{"compound": "tetragonal Sc3SiTe2", "space_group": "No. 139", "method": "r2SCAN", "volume [Å³ per atom]": 24.1}
{"compound": "Bi24V2O41", "space_group": "P222", "method": "PBE0", "formation energy [eV per atom]": -1.29}
{"compound": "SnTe2", "space_group": "I4/mcm", "method": "r2SCAN+rVV10", "density [g/cm³]": 6.55, "energy above competing phases [meV/atom]": 87, "cohesive energy [eV/atom]": 2.90, "states at Fermi level [per eV per atom]": 0.07}
{"compound": "Ca3Ta2O8", "space_group": "I41/a", "method": "r2SCAN", "electronic permittivity by r2SCAN": 3.88}
{"compound": "orthorhombic intermetallic YNiCu", "space_group": "No. 51", "system": "(001) surface, without spin polarization", "method": "r2SCAN", "surface energy [J/m²]": 1.41}
{"compound": "thoreaulite (SnTa2O6)", "expt.": "SnTa2O6 (Cc): volume 12.85 Å³/atom (diffraction)", "method": "r2SCAN", "volume [Å³ per atom]": 13.0}
{"compound": "ZrBr", "space_group": "R-3m", "expt.": "volume 24.86 Å³/atom (diffraction)", "method": "r2SCAN+rVV10", "volume [Å³ per atom]": 25.1}
{"compound": "rock-salt MgS", "space_group": "Fm-3m", "system": "K on Mg's site", "method": "r2SCAN, against HSE06's band edges", "remark": "with a trapped carrier that spread in a larger cell", "defect's acceptor level, above the valence-band top [eV]": 0.63, "defect's deepest level, from the nearer band edge [eV]": 0.63}
{"compound": "Zr3Pd3Al2", "space_group": "P63/mcm", "method": "r2SCAN", "volume [Å³ per atom]": 17.9}
{"compound": "monoclinic K2B2Se7", "space_group": "No. 15", "method": "r2SCAN", "formation energy [eV per atom]": -0.61}
{"compound": "tetragonal intermetallic Mn4Fe2Ga3", "space_group": "No. 139", "system": "(110) surface", "method": "r2SCAN", "surface energy [J/m²]": 1.43}
{"compound": "hexagonal intermetallic YAu3Zn2", "space_group": "No. 194", "method": "r2SCAN", "density [g/cm³]": 12.12, "energy above competing phases [meV/atom]": 10, "cohesive energy [eV/atom]": 3.46, "states at Fermi level [per eV per atom]": 0.32}
{"compound": "L21 Fe2TiSi", "expt.": "Fe2TiSi (full Heusler L2_1, Fm-3m): band gap 0.4 eV (film, 300 K, optical absorption)", "method": "r2SCANh", "calculated least direct gap [eV]": 1.75, "density [g/cm³]": 7.00, "energy above competing phases [meV/atom]": 73}
{"compound": "orthorhombic thulium gallium sulfide (TmGaS3)", "space_group": "No. 40", "method": "r2SCAN+rVV10", "remark": "4f levels left out", "calculated band gap [eV]": 2.31}
{"compound": "orthorhombic yttrium zirconium germanide (Y2Zr3Ge4)", "space_group": "No. 62", "system": "(010) surface", "method": "r2SCAN+rVV10", "surface energy [J/m²]": 1.51}
{"compound": "rhombohedral lithium niobate", "space_group": "No. 161", "method": "derived from HSE06, and from the study of self-trapping (r2SCAN, with the carrier's self-interaction removed), with any spin-orbit correction", "calculated band gap, with any spin-orbit shift, less the depth of the self-trapped hole's level [eV]": 2.89}